Calculated properties

formula  space group  functional  remark  result  measured
Ag2 Ba1 O2  P-3m1  SevenNet-0 (machine-learned potential)  doubtful: it relaxed to a cell whose proportions differ from the given one's by over 8%  shear modulus (Hill average) 8.43 GPa; Young's modulus (Hill average) 24.31 GPa; elastic constant C11 109.2 GPa; elastic constant C12 68.22 GPa; elastic constant C13 71.78 GPa; elastic constant C33 65.23 GPa  -
GaAlN2  P3m1  PET-MAD-S 1.6+D3(BJ) (machine-learned potential)  -  shear modulus (Hill average) 118.3 GPa; Young's modulus (Hill average) 295.9 GPa; elastic constant C11 372.3 GPa; elastic constant C12 128.4 GPa; elastic constant C13 98.76 GPa; elastic constant C33 386.4 GPa  -
Ba2RuNbO6  Fm-3m  MACE-MPA-0 (machine-learned potential)  -  shear modulus (Hill average) 65.95 GPa; Young's modulus (Hill average) 173.5 GPa; Poisson's ratio (Hill average) 0.316; longitudinal speed of sound in a polycrystal 6.014 km/s; transverse speed of sound in a polycrystal 3.121 km/s; elastic Debye temperature 433.1 K  -
Ca6 Co1 O12 Ti2 Zn1  R32  rigid-ion Morse (force field)  -  shear modulus (Hill average) 57.44 GPa; Young's modulus (Hill average) 147.7 GPa; elastic constant C11 183.6 GPa; elastic constant C12 93.37 GPa; elastic constant C13 50.72 GPa; elastic constant C33 279.7 GPa  -
Ni4AgCuSb2  Pm  PET-OMat-S (machine-learned potential)  -  shear modulus (Hill average) 30.58 GPa; Young's modulus (Hill average) 84.59 GPa  -
ordered GaP₀.₅As₀.₅  P3m1  GFN1-xTB (tight binding)  -  shear modulus (Hill average) 34.49 GPa; Young's modulus (Hill average) 87.51 GPa; elastic constant C11 113.6 GPa; elastic constant C12 44.29 GPa; elastic constant C13 29.78 GPa; elastic constant C33 132.9 GPa  -
Mo1 Si4 Ta1 Ti2  Pmm2  PET-OMAD-S (machine-learned potential)  -  shear modulus (Hill average) 60.31 GPa; Young's modulus (Hill average) 161.2 GPa; Poisson's ratio (Hill average) 0.337; longitudinal speed of sound in a polycrystal 5.970 km/s; transverse speed of sound in a polycrystal 2.964 km/s; elastic Debye temperature 404.6 K  -
Mg5STe4  I4/mmm  PET-MAD-S 1.6 (machine-learned potential)  -  shear modulus (Hill average) 30.38 GPa; Young's modulus (Hill average) 74.34 GPa; elastic constant C11 91.28 GPa; elastic constant C12 25.32 GPa; elastic constant C13 27.22 GPa; elastic constant C33 65.59 GPa  -
N6 Nb2 Ti3 Zr1  P4/mmm  PET-OMat-S (machine-learned potential)  -  shear modulus (Hill average) 128.1 GPa; Young's modulus (Hill average) 330.5 GPa; elastic constant C11 436.4 GPa; elastic constant C12 229.5 GPa; elastic constant C13 130.4 GPa; elastic constant C33 510.1 GPa  -
Ga3 Hf3 In2  P-6m2  PET-OMat-S (machine-learned potential)  -  shear modulus (Hill average) 34.39 GPa; Young's modulus (Hill average) 90.23 GPa; elastic constant C11 114.0 GPa; elastic constant C12 61.84 GPa; elastic constant C13 54.87 GPa; elastic constant C33 151.9 GPa  -
Al1 In1 N3 Y1  P3m1  PET-OMat-S (machine-learned potential)  -  shear modulus (Hill average) 80.89 GPa; Young's modulus (Hill average) 209.6 GPa; elastic constant C11 290.9 GPa; elastic constant C12 136.9 GPa; elastic constant C13 80.88 GPa; elastic constant C33 356.7 GPa  -
F6 Mg1 Rb2 Zn1  P4/mmm  PBEsol  -  shear modulus (Hill average) 41.85 GPa; Young's modulus (Hill average) 106.2 GPa; elastic constant C11 128.9 GPa; elastic constant C12 49.70 GPa; elastic constant C13 50.39 GPa  -
Ag1 O6 Sb1 Ti2  R3  MACE-MPA-0 (machine-learned potential)  -  shear modulus (Hill average) 12.87 GPa; Young's modulus (Hill average) 34.48 GPa; elastic constant C11 144.6 GPa; elastic constant C12 53.19 GPa; elastic constant C13 16.71 GPa; elastic constant C33 18.02 GPa  -
Ta3NbC2  P21/m  MACE-MPA-0 (machine-learned potential)  -  shear modulus (Hill average) 122.2 GPa; Young's modulus (Hill average) 320.5 GPa; highest zone-centre vibration of the computed cell 638.8 cm⁻¹; energy relative to the P2/m order 0.017 meV/atom; Poisson's ratio (Hill average) 0.311; longitudinal speed of sound in a polycrystal 5.826 km/s  -
CdZnS2  R3m  PBEsol  -  shear modulus (Hill average) 23.76 GPa; Young's modulus (Hill average) 63.83 GPa; elastic constant C11 102.5 GPa; elastic constant C12 48.79 GPa; elastic constant C13 46.94 GPa  -
Co5 Cu1 Ni2  P3m1  EAM (force field)  -  shear modulus (Hill average) 67.70 GPa; Young's modulus (Hill average) 179.1 GPa; elastic constant C11 268.0 GPa; elastic constant C12 143.2 GPa; elastic constant C13 96.71 GPa; elastic constant C33 304.9 GPa  -
Hf1 Mo1 N2  P-3m1  MACE-MPA-0 (machine-learned potential)  -  shear modulus (Hill average) 115.9 GPa; Young's modulus (Hill average) 302.8 GPa; elastic constant C11 364.2 GPa; elastic constant C12 153.8 GPa; elastic constant C13 211.1 GPa; elastic constant C33 526.0 GPa  -
wurtzite ZnS  P6₃mc  Stillinger-Weber (force field)  -  shear modulus (Hill average) 22.24 GPa; Young's modulus (Hill average) 61.03 GPa; elastic constant C11 111.2 GPa; elastic constant C12 64.93 GPa; elastic constant C13 63.09 GPa; elastic constant C33 111.2 GPa  shear modulus = 33.3 GPa (single crystal), Young's modulus = 87.3 GPa (single crystal), C11 = 122 GPa (single crystal, ultrasonic), C12 = 66.3 GPa, C13 = 50.9 GPa, C33 = 140 GPa (single crystal, ultrasonic)
Al1 F4 Li1  P-43m  PET-MAD-S 1.6 (machine-learned potential)  -  shear modulus (Hill average) 23.46 GPa; Young's modulus (Hill average) 60.52 GPa; elastic constant C11 63.47 GPa; elastic constant C12 40.20 GPa; elastic constant C44 37.39 GPa; Poisson's ratio (Hill average) 0.290  -
N5 Sc3 Y2  R-3m  PET-OMat-S (machine-learned potential)  -  shear modulus (Hill average) 131.6 GPa; Young's modulus (Hill average) 315.5 GPa; elastic constant C11 349.5 GPa; elastic constant C12 93.21 GPa; elastic constant C13 79.03 GPa; elastic constant C33 367.8 GPa  -
La2MnCoO6  R-3  PET-OMat-S (machine-learned potential)  -  shear modulus (Hill average) 60.97 GPa; Young's modulus (Hill average) 161.3 GPa; elastic constant C11 241.0 GPa; elastic constant C12 129.2 GPa; elastic constant C13 96.24 GPa; elastic constant C33 241.4 GPa  -
Cd2 Mg1 Se4 Zn1  Amm2  PET-OMAD-S+D3(BJ) (machine-learned potential)  -  shear modulus (Hill average) 16.23 GPa; Young's modulus (Hill average) 44.42 GPa; Poisson's ratio (Hill average) 0.368; longitudinal speed of sound in a polycrystal 3.880 km/s; transverse speed of sound in a polycrystal 1.770 km/s; elastic Debye temperature 202.4 K  -
KRbGe2O3  R-3m  MACE-MPA-0 (machine-learned potential)  -  shear modulus (Hill average) 20.03 GPa; Young's modulus (Hill average) 49.15 GPa; elastic constant C11 91.82 GPa; elastic constant C12 26.57 GPa; elastic constant C13 8.39 GPa; elastic constant C33 35.40 GPa  -
Ga2AsSb  P3m1  PBE  doubtful  shear modulus (Hill average) 32.62 GPa; Young's modulus (Hill average) 80.63 GPa; elastic constant C11 98.21 GPa; elastic constant C12 31.21 GPa; elastic constant C13 20.80 GPa; elastic constant C33 116.0 GPa  -